Pb3SSeTe (P3m1) by LDA -> formation energy -0.49 eV per atom
ZrSSe (R3m) by optB88-vdW -> volume 24.2 Å³ per atom
wurtzite BeO (P63mc) by Tersoff (force field) -> lowest optical phonon at the zone centre (negative if imaginary) 396.2 cm⁻¹
Ge2SbAlSe5 (P3m1) by LDA (remark: doubtful: the gap is so narrow that the bands may be crossed or inverted) -> calculated smallest direct gap 0.448 eV
SnP (#107), -3% biaxial strain in the (001) plane by PBE -> strain normal to the (001) plane 2.461 %
Nb4CNS2 (#164), +2.4% shear strain between [1-100] and [0001] by PBE -> mean distance to the nearest neighbour 2.291 Å, shortest distance from S to its first shell of neighbours 2.596 Å, longest distance from S to its first shell of neighbours 2.665 Å
rocksalt PbSe by HSE03 -> calculated band gap 0.59 eV [experimental value: band gap 0.28 eV (300 K)]
TaAs (#109), -1.5% biaxial strain in the (110) plane by PBEsol -> volume 16.7 Å³ per atom
ordered Sn0.5Ge0.5 (#69), +3% biaxial strain in the (001) plane by MACE-MPA-0 (machine-learned potential) -> energy relative to the unstrained cell 5.954 meV/atom, mean in-plane stress, positive in tension 1.256 GPa
VS (#187) by r2SCAN -> volume 13.1 Å³ per atom [experimental value: VS (P63/mmc): volume 14.21 Å³/atom (diffraction)]
trigonal Bi2Cs3Br9, +3% uniaxial strain along [1-100] by HSE06@PBE -> calculated band gap 3.09 eV [experimental value: unstrained Bi2Cs3Br9 (trigonal layered perovskite derivative, P-3m1): optical gap 2.5 eV (powder, UV-vis diffuse reflectance)]
Li2O (#225), -1% biaxial strain in the (111) plane by PET-MAD-S 1.6 (machine-learned potential) -> energy relative to the unstrained cell 1.095 meV/atom, mean in-plane stress, positive in tension -2.224 GPa